Formula; Symmetry; Case; Theory; Remark; Result; lab value
Sr2MnReBi4; I-4m2; -; DFT-LDA; -; ΔEf -0.07 eV/atom; -
cubic Ti3Sb; -; -; DFT (PBE); -; volume 17.8 A^3/atom; volume = 17.76 Å³/atom (diffraction)
wurtzite LiBr; P63mc; -; DFT (PBE); -; lowest zone-center optical phonon frequency (negative if imaginary) 45.75 cm⁻¹; -
Nb1 S2 Se2 W1; -; sheet; LDA+SOC; -; electronic density of states near the Fermi level (within about 0.2 eV) 0.510 states/eV per atom; -
tetragonal Na2 Nb1 O6 Ta1; P4/mmm; ε_[100] = -3%, uniaxial; DFT (PBEsol); -; "strain energy 17.15 meV/atom; uniaxial stress (tension positive) -15.29 GPa"; -
Ti4Ta4CN7; Amm2; -; MACE-MPA-0 (machine-learned potential); -; volume 10.2 A^3/atom; -
rhombohedral ordered InP0.6As0.4; R3m; -; GFN1-xTB (tight binding); -; "elastic stiffness c44 15.95 GPa; VRH Poisson's ratio 0.357; calculated Vickers hardness (empirical relation) 2.929 GPa; polycrystalline longitudinal sound velocity 4.173 km s⁻¹; aggregate shear-wave velocity VS 1.970 km s⁻¹; Debye temperature from elastic constants 219.6 K"; -
monoclinic ordered Ga0.5Al0.5As; Cm; -; PET-OMat-S (machine-learned potential); -; volume 23.7 A^3/atom; -
rhombohedral ordered Mg0.2Zn0.8S; R3m; (0001)-plane biaxial strain: +1.5%; DFT (PBE); -; "a-axis length 3.941 angstrom; c 47.22 angstrom; crystallographic density Dx 3.499 g/cm^3; mean distance to the closest neighbouring atom 2.372 angstrom; smallest first-neighbour distance of sulfur 2.358 angstrom; d_max from S to its first coordination shell 2.474 angstrom"; -
monoclinic Cd2 Pb1 Se1 Te2; Cm; -; r2SCAN meta-GGA; -; reciprocal of the direction-averaged inverse hole effective mass 0.624 mₑ; -
tetragonal ordered Zr0.5Ti0.5O2; I-4m2; (001)-plane biaxial strain: -2%; DFT (PBEsol); without LO-TO splitting; ω_max(Γ) 696 cm⁻¹; unstrained Zr0.5Ti0.5O2 (alloy, Pbcn): highest zone-centre phonon = 799 cm⁻¹ (Raman spectroscopy)
trigonal Ni2 Pd1; P-3m1; -; SevenNet-l3i5 (machine-learned potential); -; "G_VRH 64.22 GPa; VRH-averaged elastic modulus E 171.6 GPa; elastic stiffness c11 275.7 GPa; elastic stiffness c12 124.5 GPa; elastic stiffness c13 109.8 GPa; elastic stiffness c33 328.7 GPa"; -
Fe2PO5; Imma; -; HSE06 hybrid DFT; -; total magnetic moment per atom 0.00 μB per atom; -
NbMo3S8; Pmm2; +3% shear strain between [100] and [001]; GFN1-xTB (tight binding); doubtful: it relaxed to a cell whose proportions differ from the given one's by over 8%; "electronic density of states near the Fermi level (within about 0.4 eV) 0.313 states/eV per atom; strain energy 2.466 meV/atom; shear stress τ 1.524 GPa"; -
trigonal Al1 B1 N2; P3m1; sheared by +1.5% between the [1-100] and [11-20] axes; HSE06@PBE; -; calculated Eg^dir 6.353 eV; -
cubic Ge1 Pt1 Zr1; F-43m; -; DFT (PBEsol); -; "lowest zone-center optical phonon frequency (negative if imaginary) 177.6 cm⁻¹; average high-frequency dielectric constant 17.24"; -